{"compound": "SnGeSi14", "space_group": "P-4m2", "system": "neutral Si vacancy (site 1 of 4), 32-atom cell", "method": "r²SCAN", "remark": "doubtful: the moment doesn't fit the electron count, so bands are partly filled on this k-mesh", "total spin magnetic moment of the cell [μB]": 0.999, "maximum atom-resolved spin moment [μB]": 0.198}
{"compound": "tetragonal AuIn(110)", "space_group": "P4/mmm", "system": "7.8 Å thick", "method": "revPBE+D3(BJ)", "vacuum work function [eV]": 4.16}
{"compound": "orthorhombic cesium lead bromide (CsPbBr3)", "space_group": "Pnma", "system": "(010) surface, 9.0 Å thick", "method": "LDA", "ionization potential (IP) [eV]": 6.04, "measured": "CsPbBr3 (Pnma): ionisation energy 5.91 eV (film, UPS)"}
{"compound": "GaAl5Sb2As4", "space_group": "Pmm2", "method": "PET-MAD-S 1.6 (machine-learned potential)", "E_f [eV per atom]": -0.46}
{"compound": "lithium niobate-type zinc metagermanate", "method": "HSE06@PBE", "calculated smallest direct gap [eV]": 3.079}
{"compound": "trigonal Cd2Zn2S3Te(11-20)", "space_group": "P3m1", "system": "6.1 Å thick", "method": "PBEsol+D3", "electron affinity (EA) [eV]": 3.77}
{"compound": "hexagonal CaMgCuS3", "space_group": "P-62m", "method": "PET-OMat-S (machine-learned potential)", "cell volume per atom [Å³ per atom]": 21.0}
{"compound": "hexagonal W3ZrS8", "space_group": "P-6m2", "system": "substitutional Cl on the S site (site 1 of 4), 1 out of 24", "method": "PBE+D3(BJ)", "DOS within ~0.4 eV of EF [states/eV per atom]": 0.184}
{"compound": "monoclinic Sc2GaPO7", "space_group": "Cm", "method": "LDA", "electron band mass [m_0]": 2.46}
{"compound": "rutile molybdenum dioxide", "method": "PBEsol", "cell volume per atom [Å³ per atom]": 11.3, "measured": "volume 11.02 Å³/atom (diffraction)"}
{"compound": "Mo4S6TeSe", "system": "isolated sheet", "method": "LDA", "remark": "doubtful", "harmonic mean of the directional hole effective masses [m_0]": 4.281}
{"compound": "tetragonal PtAl(110)", "space_group": "P4/mmm", "system": "11.4 Å thick", "method": "PBE", "DOS within ~0.2 eV of EF [states/eV per atom]": 0.295}